Computed values

According to PBEsol+D3(BJ), orthorhombic InAgOSe (space group Pmm2, No. 25) (under 2 GPa) (remark: doubtful) has an average Fermi velocity of 6.473 10⁵ m/s. At the GGA-PBEsol level, tetragonal Ni2NH (space group P-4m2, No. 115) (under 16 GPa) shows an average Fermi velocity of 1.858 10⁵ m/s. According to LDA, AgScOSe (space group Pmm2) (at 2 GPa) (remark: doubtful) has an average Fermi velocity of 5.232 10⁵ m/s. At the GGA-PBE level, hexagonal InSe (space group P6_3/mmc, No. 194) (constrained to the InTe lattice) (remark: doubtful) shows an average Fermi velocity of 4.713 10⁵ m/s. According to TPSS, SnPd3 (space group Pm-3m) (on the lattice of CoPd3) has an average Fermi velocity of 2.954 10⁵ m/s. According to LDA, Ti2SeS (space group Imm2) (+1.5% biaxial strain in the (100) plane) has an average Fermi velocity of 2.415 10⁵ m/s, an elastic strain energy of 6.229 meV per atom and a mean biaxial stress (tension positive) of 4.467 GPa. At the rev-vdW-DF2 level, TaWC2 (space group R-3m) (+1.2% uniaxial strain along [1-100]) shows an average Fermi velocity of 7.257 10⁵ m/s. According to r²SCAN+rVV10, trigonal TlInNSb (space group P3m1, No. 156) (remark: doubtful) has an average Fermi velocity of 6.349 10⁵ m/s. At the LDA level, tetragonal Sn3Au (space group I4/mmm, No. 139) (remark: doubtful) shows an average Fermi velocity of 10.07 10⁵ m/s. According to revTPSS, trigonal Pb2CGe (space group P3m1, No. 156) (remark: doubtful) has an average Fermi velocity of 4.264 10⁵ m/s. According to WC, L12 TiPt3 (space group Pm-3m) has an average Fermi velocity of 2.779 10⁵ m/s. At the GGA-PBEsol level, GdPd3 (space group Pm-3m) (+1.6% biaxial strain in the (110) plane, other dimensions held) shows an average Fermi velocity of 4.725 10⁵ m/s, a largest local spin magnetic moment μ_spin of 6.807 μ_B, an elastic strain energy of 8.175 meV per atom and a mean biaxial stress (tension positive) of 4.849 GPa. According to GGA-PBEsol, YCd (space group Pm-3m) has an average Fermi velocity of 3.066 10⁵ m/s. At the GGA-PBE level, hexagonal MnTe (space group P6_3/mmc, No. 194) ((11-20) biaxial strain, ε = +1.5%) shows an average Fermi velocity of 3.330 10⁵ m/s and a largest local spin magnetic moment μ_spin of 3.845 μ_B. Experiment gives MnTe (P63/mmc) an ordered moment of 4.62 μB (for Mn, at 2 K, by neutron diffraction, on a single crystal). According to GGA-PBEsol, monoclinic NiLiO2 (space group C2/m, No. 12) has an average Fermi velocity of 1.446 10⁵ m/s and a largest local spin magnetic moment μ_spin of 0.699 μ_B. At the AM05 level, Ag (space group Fm-3m) shows an average Fermi velocity of 14.12 10⁵ m/s.